First-principles data

ordered W0.5Mo0.5Ni3 (No. 187) by PBEsol => mean atomic volume 11.5 Å3/atom
hafnium silicon telluride (HfSiTe) (No. 129) by LDA => mean atomic volume 20.3 Å3/atom; vs experiment: volume 21.84 Å³/atom (diffraction)
PbBa2GeF12 (No. 12) by PBEsol => mean atomic volume 14.8 Å3/atom
HfZnO3 (No. 161) by MACE-MPA-0 (machine-learned potential) (remark: doubtful) => mean atomic volume 12.1 Å3/atom
ZrSnCaSrO6 (No. 216) by PBEsol => mean atomic volume 13.5 Å3/atom
cubic perovskite lanthanum aluminum oxide, +2% biaxial strain parallel to (001) by optB86b-vdW => mean atomic volume 11.2 Å3/atom; vs experiment: unstrained LaAlO3 (Pm-3m): volume 11.08 Å³/atom (diffraction)
SnCdO2 (No. 129) by rev-vdW-DF2 => mean atomic volume 16.4 Å3/atom
NbTaCN (No. 160), +2% biaxial strain parallel to (10-10) by PBE => mean atomic volume 11.4 Å3/atom
IrRuSi4 (No. 166) by optB86b-vdW (remark: doubtful: it relaxed to a cell whose proportions differ from the given one's by over 8%) => mean atomic volume 15.2 Å3/atom
NiCo4Si10 (No. 166) by PET-OMat-S (machine-learned potential) => mean atomic volume 12.9 Å3/atom
copper chromium disulfide (CuCrS2) (No. 160), +1% biaxial strain parallel to (0001) by PET-OMat-S (machine-learned potential) => mean atomic volume 16.7 Å3/atom; vs experiment: unstrained CuCrS2 (R3m): volume 16.35 Å³/atom (diffraction)
ordered CaCd0.5Zn0.5O2 (No. 123) by SevenNet-0 (machine-learned potential) => mean atomic volume 13.1 Å3/atom
V2Mg4O7 (No. 64) by PBE+U => mean atomic volume 10.7 Å3/atom
Ni6Fe3SrAs5 (No. 194) by PBE => mean atomic volume 14.5 Å3/atom
Ga4TeSe2S (P3m1) by MACE-MPA-0+D3(BJ) (machine-learned potential) => mean atomic volume 25.2 Å3/atom
rutile stannic oxide (No. 136), +1% biaxial strain parallel to (110) by SevenNet-0 (machine-learned potential) => mean atomic volume 12.8 Å3/atom; vs experiment: unstrained SnO2 (P42/mnm): volume 11.92 Å³/atom (diffraction)
ordered Sn0.5Si0.5O2 (No. 51) by rigid-ion Morse (force field) => mean atomic volume 22.4 Å3/atom
Ca2Sb (No. 139) by PBEsol => mean atomic volume 30.5 Å3/atom; vs experiment: Ca2Sb (I4mm): volume 30.04 Å³/atom (diffraction)
NiFeB (No. 46), P = 4 GPa by PET-OMat-S (machine-learned potential) => mean atomic volume 8.8 Å3/atom
Al2Cu9Ru (No. 164), P = 10 GPa by PBEsol => mean atomic volume 11.4 Å3/atom
TiNbO4 (I-4m2) by PBE => mean atomic volume 12.6 Å3/atom
AlW2Hf2C3 (No. 164) by r2SCAN => mean atomic volume 13.2 Å3/atom
AgInBr2 (No. 160) by PET-OMat-S (machine-learned potential) => mean atomic volume 38.7 Å3/atom
Al2Ba3Si2 (No. 71), -1% biaxial strain parallel to (001) by PET-OMAD-S (machine-learned potential) => mean atomic volume 29.8 Å3/atom; vs experiment: unstrained Al2Ba3Si2 (Immm): volume 29.86 Å³/atom (diffraction)
iron metagermanate (FeGeO3) (No. 15) by PBE => mean atomic volume 12.2 Å3/atom; vs experiment: volume 11.36 Å³/atom (diffraction)
Al3In4P3As4 (No. 160), +0.5% biaxial strain parallel to (0001) by GFN1-xTB (tight binding) => mean atomic volume 24.6 Å3/atom
VZrSe4 (No. 7) by PBEsol => mean atomic volume 21.2 Å3/atom
rhombohedral double perovskite TaBiBa2O6, +1.6% biaxial strain parallel to (10-10) by PBE (remark: doubtful: the cells may differ in a second way, such as a distortion that only some of them made, so their differences needn't come from the stated change) => mean atomic volume 16.3 Å3/atom
CaZrCo4Si4 (C2/m), -0.75% uniaxial strain along [010] by PBEsol => mean atomic volume 13.7 Å3/atom
LuCuNiO4 (C2/c) by PBE+U => mean atomic volume 10.7 Å3/atom
Ti3TaSi8 (Cm) by r2SCAN => mean atomic volume 14.3 Å3/atom
Zr2Ta3C2N3 (I4mm) by MACE-MPA-0 (machine-learned potential) => mean atomic volume 11.5 Å3/atom